Compound	Space group	System	Functional	Theoretical bandgap [eV]	experimental value
Nb3WO8	Cmmm	+1.5% biaxial strain in the (100) plane, other dimensions held	r2SCAN	0.0	-
PbTe	-	nanosheet, on the lattice of SnTe	HSE06@PBE	1.4	-
Ca2H3NO6	P-62m	-	PBEsol	2.7	-
ordered Ta0.5Nb0.5C	R-3m	+3% uniaxial strain along [11-20]	PBEsol	0.0	-
Ag2CuAl9	P4/mmm	+1.6% biaxial strain in the (001) plane	PBEsol	0.0	-
Al2GaNP2	P3m1	at 3 GPa	r2SCAN	0.0	-
Cu6TaVSe8	P-4m2	+1% biaxial strain in the (001) plane	PBEsol	0.9	-
ThTe3	-	nanosheet	HSE06	1.4	-
BeCaO2	I-42d	-	PBEsol	4.8	-
Heusler MnRu2Si	Fm-3m	+3% biaxial strain in the (001) plane, other dimensions held	r2SCAN	0.0	-
wurtzite MgO	P63mc	-	HSE06@PBE	5.1	MgO (magnesia, Fm-3m): band gap 7.8 eV
Sc2AlBiO6	R3	R3 order with 38% unlike pairs	PBE	2.6	-
Pb2TiNbO6	P4/mmm	on the lattice of Pb2TiVO6	LDA	0.0	-
TiO2	P6_222	+1% biaxial strain in the (10-10) plane	PBE	3.3	unstrained TiO2 (phase not stated): band gap 3.2 eV
KMo3S3	P63/m	-1.5% biaxial strain in the (0001) plane, other dimensions held	BLYP	0.0	-
Ca2NCl	P-3m1	-	PBEsol	2.1	-
ScInSiGeO7	P1	-	revPBE	3.5	-
Cr2S3	R-3	+1.6% uniaxial strain along [0001]	LDA	0.0	unstrained Cr2S3 (R-3): band gap 0.98 eV (powder, UV-Vis absorption)
Mg2Cd4SeTe5	Pmm2	-	PBEsol	1.0	-
In3Ga3Se4Te2	-	nanosheet	PBE	1.4	-
Ga2AlP3	I-4m2	-	GW (G0W0@PBE)	2.2	-
SnPbO3	Amm2	-	WC	1.5	SnPbO3 (Fd-3m): band gap 2.8 eV (powder, UV-vis diffuse reflectance)
La2ScAlO6	P4/mmm	-	HSE06	4.3	-
HfSn3O8	C222	-2.25% biaxial strain in the (001) plane	PBE0@PBE	5.1	-